DFT results

Crystal, Space group, System, Functional, Remark, Result, expt.
O3 W1 Zn1, "R-3c, rhombohedral", under uniaxial strain of +1% in the [11-20] direction, DFT-PBE, -, density of states within about 0.2 eV of the Fermi level 0.412 states/eV per atom, -
O8 Si1 W1 Zr2, "R3m, rhombohedral", under uniaxial strain of +0.75% in the [0001] direction, MACE-MPA-0 (machine-learned potential), -, "energy relative to the unstrained cell 0.217 meV/atom; uniaxial stress, positive in tension 0.354 GPa", -
ordered AlTe₀.₅Se₀.₅, -, two-dimensional structure, DFT-PBEsol, -, electron affinity 3.77 eV, -
ordered BiSI₀.₅Cl₀.₅, "Pmn2₁, orthorhombic", -, DFT (r2SCAN), doubtful: it includes the strain energy of another functional's geometry, formation energy -0.67 eV per atom, -
ordered Ga₁.₅Al₀.₅BN₃, "Amm2, orthorhombic", -, rev-vdW-DF2, doubtful, hole mass (harmonic mean over directions) 0.601 m_e, -
γ-TiCu, -, at 3 gigapascals, EAM (force field), without LO-TO splitting, highest zone-center phonon 280 cm⁻¹, -
ordered Hg₀.₅Zn₀.₅S₀.₅Se₀.₅, "R3m, rhombohedral", -, DFT (LDA), doubtful: it includes the strain energy of another functional's geometry, formation energy -0.46 eV per atom, -
Ga1 N1, -, +2.4% equibiaxial strain in (10-10), DFT-PBE, -, calculated smallest direct gap 1.313 eV, "unstrained Ga1 N1 (wurtzite, P63mc): band gap 3.5 eV (300 K)"
RuO2, I41/amd, -, GFN1-xTB (tight binding), -, volume 12.2 Å³ per atom, RuO2 (P42/mnm): volume 10.45 Å³/atom (diffraction)
Ca1 O3 Os1, "I4/mcm, tetragonal", -, DFT-PBEsol, doubtful: it includes the strain energy of another functional's geometry, formation energy -1.78 eV per atom, -
Cd1 Te3 Zn2, "C222₁, orthorhombic", +1.5% equibiaxial strain in (100), DFT-PBE, -, electron effective mass 0.06 electron masses, -
Cr5S8, P-3m1, at 2 GPa, DFT-PBE, -, magnetic moment 0.99 μB per atom, -
N2 Nb1 Zr1, "P-1, triclinic", -, DFT-PBE, -, density of states within about 0.4 eV of the Fermi level 0.357 states/eV per atom, -
Ag2 H1 N1, "R3m, rhombohedral", -, DFT-PBE, -, density of states within about 0.2 eV of the Fermi level 0.198 states/eV per atom; mean Fermi velocity 2.056 10⁵ m/s, -
Hf1 O9 Sr3 Ti2, "P4/mmm, tetragonal", at 7.5 gigapascals, HSEsol, -, calculated band gap 3.33 eV, -
Bi1 Sb1 Te3, "R3m, rhombohedral", under uniaxial strain of -0.75% in the [1-100] direction, PBE+D4, -, "energy relative to the unstrained cell 0.306 meV/atom; uniaxial stress, positive in tension -0.386 GPa", -
β-ZrNI, -, -1% equibiaxial strain in (0001), r2SCAN+rVV10, -, calculated band gap 0.89 eV, -
2H-MoTe₂, "P6₃/mmc, hexagonal", -, r2SCAN+rVV10, -, lattice constant a 3.546 Å; lattice constant c 14.21 Å; density 7.539 g/cm³; mean distance to the nearest neighbour 2.724 Å; shortest distance from Te to its first shell of neighbours 2.724 Å; longest distance from Te to its first shell of neighbours 2.724 Å, "a = 3.519, c = 13.964 Å (2H, slightly Te-deficient, MoTe2-x with x 0.01-0.1), density 7.78 g/cm³"
GeSnSe4, -, sheet, DFT-PBE, -, ionization energy 5.88 eV, -
Mo3 N7 W4, "P-6m2, hexagonal", +1.2% equibiaxial strain in (11-20), DFT (r2SCAN), -, strain normal to the (11-20) plane -0.781 %, -
Fe4Co3, R3, at 5 GPa, DFT-PBE, -, change in volume -2.528 %, -
Hf1 Mo2 N6 W3, "P-3m1, trigonal", -2% equibiaxial strain in (0001), DFT-PBEsol, -, lattice constant a 2.798 Å; lattice constant c 17.43 Å; density 14.14 g/cm³; mean distance to the nearest neighbour 2.160 Å; shortest distance from Hf to its first shell of neighbours 2.247 Å; longest distance from Hf to its first shell of neighbours 2.247 Å, -
Mg2TiGeO6, R3, +1.2% biaxial strain in the (0001) plane, r2SCAN+rVV10, -, calculated smallest direct gap 3.707 eV, -
ordered PbSe₀.₈₇₅Te₀.₁₂₅, "C2/m, monoclinic", +2% equibiaxial strain in (100), MACE-MPA-0 (machine-learned potential), -, volume 31.4 Å³ per atom, -
ordered Ba₀.₇₅Sr₀.₂₅SnO₃, "Pmm2, orthorhombic", -, HSE06@PBE, -, calculated smallest direct gap 2.749 eV, -
Ag3 Ge2 Zn3, "Pmm2, orthorhombic", +1.6% equibiaxial strain in (001), DFT-PBE, -, calculated band gap 0.00 eV, -
ordered Mg₀.₂₅Cd₀.₅Hg₀.₂₅Se, "Cm, monoclinic", -, DFT (r2SCAN), -, electron effective mass 0.10 electron masses, -
Ba2 O6 Sn1 Ti1, "P4/mmm, tetragonal", -2% equibiaxial strain in (001), rigid-ion Morse (force field), -, "energy relative to the unstrained cell 9.389 meV/atom; mean in-plane stress, positive in tension -5.816 GPa", -
ordered PbTi₀.₅Zr₀.₅O₃, "P4/mmm, tetragonal", at 4.5 gigapascals, DFT-PBEsol, doubtful, electron effective mass 0.74 electron masses, -
ordered Sn₀.₅Si₀.₅C, "P6₃mc, hexagonal", -, DFT-PBE, -, formation energy 0.41 eV per atom, -
Mg1 O3 Ti1, "R3m, rhombohedral", -, DFT-PBE, doubtful: the cell isn't fully relaxed, electron effective mass 0.42 electron masses, -
ordered W₀.₂₅Mo₀.₇₅S₂, "Pmm2, orthorhombic", -, PBE+D3(BJ), -, volume 17.3 Å³ per atom, -